| Formula | Space group | Functional | Remark | Result | experiment |
|---|---|---|---|---|---|
| rhombohedral MoN$_3$Y | #161 | the RPA on formation and cohesion (on r²SCAN's orbitals) | - | formation energy in the random phase approximation -0.87 eV/atom; cohesive energy in the random-phase approximation 5.86 eV/atom | - |
| C15 Bi$_2$Rb | - | the RPA on formation and cohesion (on r²SCAN's orbitals) | - | formation energy in the random phase approximation -0.332 eV/atom | - |
| tetragonal KN$_2$P | #122 | the RPA on formation and cohesion (on r²SCAN's orbitals) | - | formation energy in the random phase approximation -0.57 eV/atom | - |
| rhombohedral Al$_2$As$_2$O$_7$Sr | #155 | the RPA on formation and cohesion (on r²SCAN's orbitals) | from grey As | formation energy in the random phase approximation -2.60 eV/atom | - |
| tetragonal GeIn$_2$N$_4$Zn | #121 | the RPA on formation and cohesion (on r²SCAN's orbitals) | from fcc In | formation energy in the random phase approximation -0.14 eV/atom | - |
| α-AgF2 | Pbca | the RPA on formation and cohesion (on r²SCAN's orbitals) | - | formation energy in the random phase approximation -1.10 eV/atom; cohesive energy in the random-phase approximation 2.50 eV/atom | formation enthalpy -360.1 kJ/mol (at 298 K, from a thermochemical table) |
| HfZrSeS5 | Pm | the RPA on formation and cohesion (on r²SCAN's orbitals) | from hcp Zr | formation energy in the random phase approximation -1.35 eV/atom | - |
| tetragonal Al$_2$AuNb | #123 | the RPA on formation and cohesion (on r²SCAN's orbitals) | - | formation energy in the random phase approximation -0.293 eV/atom; cohesive energy in the random-phase approximation 4.47 eV/atom | - |
| tetragonal CaIn$_5$Ni | #123 | the RPA on formation and cohesion (on r²SCAN's orbitals) | from fcc In | formation energy in the random phase approximation -0.24 eV/atom | - |
| galaxite (Al$_2$MnO$_4$) | - | the RPA on formation and cohesion (on r²SCAN's orbitals) | from α-Mn and O2 molecules | formation energy in the random phase approximation -3.029 eV/atom | formation enthalpy -501.4 kcal/mol (spinel, 298 K) |
| half-Heusler AlGeLi | - | the RPA on formation and cohesion (on r²SCAN's orbitals) | - | formation energy in the random phase approximation -0.40 eV/atom; cohesive energy in the random-phase approximation 3.24 eV/atom | - |
| inverse perovskite InNTi$_3$ | - | the RPA on formation and cohesion (on r²SCAN's orbitals) | from hcp Ti and fcc In | formation energy in the random phase approximation -0.861 eV/atom | - |